Computed values

Calculations on LaPb2TaO6 (space group C2/m) (+1.2% biaxial strain in the (001) plane) with MACE-MPA-0 (machine-learned potential) yield a volume of 16 Å³/atom. Calculations on lanthanum cobaltate (space group Imma) with SevenNet-l3i5 (machine-learned potential) yield a volume of 12 Å³/atom. In experiments on LaCoO3 (Pm-3m), the volume is 11.15 Å³/atom (diffraction). Calculations on half-Heusler hafnium nickel stannide (space group F-43m) (-4.5% [111] uniaxial strain) with PET-MAD-S 1.6 (machine-learned potential) yield a volume of 18 Å³/atom. When unstrained HfNiSn (F-43m) is measured, the volume is 18.76 Å³/atom (diffraction). With GGA-PBE, we obtain for nickel(II) chromate (space group Cmcm) a volume of 12 Å³/atom. Experiment gives it a volume of 11.57 Å³/atom (diffraction). Calculations on Ti4VCN4 (space group R3m) with DFT-LDA yield a volume of 9 Å³/atom. With MACE-MPA-0 (machine-learned potential), we obtain for PtNiAl3 (space group P3m1) ((0001)-plane biaxial strain: +2%) a volume of 16 Å³/atom. Calculations on PtNiSi (space group F-43m) with SevenNet-l3i5 (machine-learned potential) yield a volume of 14 Å³/atom. With PET-MAD-S 1.6 (machine-learned potential), we obtain for TiW (space group Cmmm) (+1.2% [001] uniaxial strain) a volume of 16 Å³/atom. With MEAM (force field), we obtain for MnFe2Ni3 (space group Pmmm) ((100)-plane biaxial strain: +0.75%) a volume of 12 Å³/atom. With PET-OMAD-S (machine-learned potential), we obtain for Ga3AlAs4 (space group Pmm2) a volume of 23 Å³/atom. With GGA-PBE, we obtain for Ag2LiScCl6 (space group Fm-3m) a volume of 24 Å³/atom. With GGA-PBE, we obtain for δ-tungsten mononitride ((0001)-plane biaxial strain: -3%) a volume of 10 Å³/atom. In experiments on unstrained WN (P-6m2), the volume is 10.23 Å³/atom (diffraction). With PET-OMat-S (machine-learned potential), we obtain for ZrTi3O8 (space group C222) ((100)-plane biaxial strain: -1.2%) a volume of 12 Å³/atom. With BLYP, we obtain for SnSiC2 (space group R3m) a volume of 14 Å³/atom. Calculations on ScTaInC (space group P63mc) ((0001)-plane biaxial strain: -0.8%) with PET-OMAD-S (machine-learned potential) yield a volume of 16 Å³/atom. With rigid-ion Morse (force field), we obtain for cubic SrTiO3 (space group Pm-3m) (+2% biaxial strain in the (001) plane) a volume of 12 Å³/atom. In the lab, unstrained SrTiO3 (Pm-3m) shows a volume of 11.91 Å³/atom (diffraction).